Crystal & Symmetry & experiment & Theory & Remark & Result \\
\hline
NaCl-type CsH & - & a = 6.38 Å (NaCl type (B1)) & revPBE+D3 & - & lattice parameter a 6.406 angstrom \\
B2 ScCu & Pm-3m, No. 221 & a = 3.257 Å (experimental lattice constant quoted from earlier work) & rVV10 & - & lattice parameter a 3.261 angstrom \\
NaV2O5 & Pmmn & a = 3.61, b = 11.311, c = 4.8 Å (295 K, diffraction, on the paper's own axes) & revPBE+D3 & - & lattice parameter a 3.611 angstrom; length of lattice vector b 11.270 angstrom; c lattice constant 4.735 angstrom \\
monoclinic Nb2 O15 Pb2 Se4 & C2/c, No. 15 & - & MS2 & - & lattice parameter a 26.651 angstrom; length of lattice vector b 7.071 angstrom; c lattice constant 7.706 angstrom; crystallographic angle β 94.41 degrees \\
hexagonal WC & P-6m2, No. 187 & a = 2.906, c = 2.837 Å (hexagonal WC, ceramic, X-ray diffraction) & PBE & - & lattice parameter a 2.922 angstrom; c lattice constant 2.847 angstrom \\
defect chalcopyrite HgIn2Te4 & I-4, No. 82 & a = 6.174 Å (tetragonal, chalcopyrite type) & r²SCAN0 & - & lattice parameter a 6.326 angstrom; c lattice constant 12.484 angstrom \\
xenotime YPO4 & - & a = 6.885, c = 5.982 Å & HSEsol & - & lattice parameter a 6.852 angstrom; c lattice constant 5.973 angstrom \\
livingstonite (HgSb4S8) & - & - & revPBE & it relaxed far from the starting structure & lattice parameter a 30.120 angstrom; length of lattice vector b 4.271 angstrom; c lattice constant 30.907 angstrom; crystallographic angle β 103.46 degrees \\